{"compound": "Sc2TeSe3", "space_group": "P1, triclinic", "system": "under biaxial strain of -3% in the (010) plane", "method": "PBEsol", "min. optical phonon freq. at Γ (imag. as negative) [cm-1]": 48.18}
{"compound": "Sr2HfAlO6", "space_group": "Fm-3m, cubic", "method": "PBEsol", "resistivity ρ at 300 K [μΩ-cm]": 33.8}
{"compound": "HgPbS2", "space_group": "P-4m2, tetragonal", "method": "TPSS", "remark": "doubtful: the cell and its end members may not have kept one structure", "enthalpy of mixing ΔH_mix from the F-43m end members HgS and PbS [meV per atom]": 28.10}
{"compound": "NaScPb2O6", "space_group": "R3", "method": "LDA", "conduction-band effective mass [m_0]": 0.40}
{"compound": "Mg5C", "space_group": "R-3m, rhombohedral", "method": "HISS", "density of states N(E) averaged over approximately E_F ± 0.2 eV [states/eV per atom]": 0.398}
{"compound": "BaSc2Ag3", "space_group": "P4/mmm, tetragonal", "method": "PBEsol", "bulk modulus [GPa]": 61}
{"compound": "Be4Se3O", "space_group": "P-43m, cubic", "system": "+2% uniaxial deformation along [110]", "method": "N12", "remark": "without LO-TO splitting", "highest Γ-point phonon frequency [cm-1]": 667}
{"compound": "CaIn2O4", "space_group": "Fd-3m", "system": "-3.6% biaxial strain in the (001) plane, other dimensions held", "method": "r2SCAN", "min. optical phonon freq. at Γ (imag. as negative) [cm-1]": 80.95}
{"compound": "BiSF", "space_group": "P3m1", "method": "HSE06+D3", "remark": "doubtful: it relaxed to a cell whose proportions differ from the given one's by over 8%; without LO-TO splitting", "highest Γ-point phonon frequency [cm-1]": 285}
{"compound": "Ti2W2CN", "space_group": "I-4m2, tetragonal", "method": "SevenNet-l3i5 (machine-learned potential)", "E_form [eV per atom]": -0.64}
{"compound": "Cd2Sc2O5", "space_group": "R3m, rhombohedral", "method": "MACE-MPA-0 (machine-learned potential)", "remark": "without LO-TO splitting", "highest Γ-point phonon frequency [cm-1]": 555}
{"compound": "ZrCu4ZnAl2", "space_group": "P4/mmm", "method": "MACE-MPA-0 (machine-learned potential)", "G_H [GPa]": 51.08, "Hill-averaged Young's modulus [GPa]": 135.0, "elastic modulus C11 [GPa]": 213.9, "elastic modulus C12 [GPa]": 54.80, "elastic modulus C13 [GPa]": 111.5, "elastic modulus C33 [GPa]": 149.3}
{"compound": "Y2GaSb4", "space_group": "P-4m2", "method": "HSE06", "calculated band gap [eV]": 0.00}
{"compound": "SnMo4S3Se7", "space_group": "P3m1, trigonal", "method": "LDA", "calculated band gap [eV]": 0.00}
{"compound": "MgTe", "space_group": "R-3m, rhombohedral", "method": "rev-vdW-DF2", "mean atomic volume [Å3/atom]": 33.3, "observed": "MgTe (P63mc): volume 33.00 Å³/atom (diffraction)"}
{"compound": "Al4TiO8", "space_group": "C2/m, monoclinic", "method": "PBEsol", "bulk modulus [GPa]": 176}
{"compound": "half-Heusler YNiBi", "space_group": "F-43m", "system": "at 8 GPa", "method": "PBEsol", "calculated band gap [eV]": 0.22}
{"compound": "Ag2HgSiOTe3", "space_group": "Cm, monoclinic", "method": "r2SCAN", "directionally averaged hole effective mass (harmonic mean) [m_0]": 0.396}
{"compound": "HfSe2Br2", "space_group": "C2/m, monoclinic", "method": "PET-OMAD-S+D3(BJ) (machine-learned potential)", "min. optical phonon freq. at Γ (imag. as negative) [cm-1]": 63.15}
{"compound": "InGa5ScP7", "space_group": "R3m, rhombohedral", "method": "PBEsol", "mean atomic volume [Å3/atom]": 21.6}
{"compound": "MgMoF6", "space_group": "R-3, rhombohedral", "method": "PBEsol+SOC", "density of states N(E) averaged over approximately E_F ± 0.2 eV [states/eV per atom]": 0.838, "maximum site-projected spin moment [μB]": 1.680, "largest absolute orbital contribution to an atom's magnetic moment [μB]": 0.267}
{"compound": "TaNbRuN3", "space_group": "Amm2", "method": "HSEsol", "calculated band gap [eV]": 0.00}
{"compound": "CaCuTeF", "space_group": "P4/nmm, tetragonal", "system": "under biaxial strain of -0.75% in the (001) plane", "method": "PBEsol", "ΔE vs. the undeformed cell [meV per atom]": 0.703, "⟨σ_∥⟩ (tension positive) [GPa]": -0.742}
{"compound": "ScCo2Sn", "space_group": "Fm-3m", "system": "+1.5% biaxial strain in the (001) plane", "method": "r2SCAN", "density of states N(E) averaged over approximately E_F ± 0.2 eV [states/eV per atom]": 0.515, "Fermi velocity averaged over the Fermi surface [10⁵ m/s]": 3.735, "DOS spin polarization near E_F [%]": 4.24, "maximum site-projected spin moment [μB]": 0.928, "ΔE vs. the undeformed cell [meV per atom]": 5.124, "⟨σ_∥⟩ (tension positive) [GPa]": 3.574, "observed": "unstrained ScCo2Sn (Fm-3m): ordered moment 0.55 μB (for Co, magnetization at 5 K)"}
{"compound": "Fe2BiSbO8", "space_group": "Immm, orthorhombic", "method": "PBEsol", "remark": "not the ground state", "total magnetic moment per atom [Bohr magnetons per atom]": 0.40}
{"compound": "In4GaPAs4", "space_group": "R3m, rhombohedral", "method": "HISS", "calculated smallest valence-to-conduction band gap at the same k-point [eV]": 0.940, "directionally averaged hole effective mass (harmonic mean) [m_0]": 0.142}
{"compound": "Mg2YIn5O2", "space_group": "I4/mmm, tetragonal", "method": "r2SCAN", "density of states N(E) averaged over approximately E_F ± 0.4 eV [states/eV per atom]": 0.391, "max. Γ phonon freq. (computed cell) [cm-1]": 458.8}
{"compound": "AgSn2Te3", "space_group": "Immm, orthorhombic", "system": "+2% uniaxial deformation along [010]", "method": "AM05", "density of states N(E) averaged over approximately E_F ± 0.2 eV [states/eV per atom]": 0.404}
{"compound": "MgZr3N", "space_group": "Pmmm, orthorhombic", "system": "-2.4% uniaxial deformation along [100]", "method": "HSE06", "min. optical phonon freq. at Γ (imag. as negative) [cm-1]": 141.7}
{"compound": "Zn2SSe", "space_group": "P3m1", "system": "at 4 GPa", "method": "DD-r²SCANH", "calculated smallest valence-to-conduction band gap at the same k-point [eV]": 3.263}
{"compound": "Pb2Sn2TeS2Se", "space_group": "Cm, monoclinic", "method": "PBEsol", "mean atomic volume [Å3/atom]": 27.1}
{"compound": "Ga6AsP3Sb2", "space_group": "P1, triclinic", "method": "PET-MAD-S 1.6+D3(BJ) (machine-learned potential)", "E_form [eV per atom]": -0.36}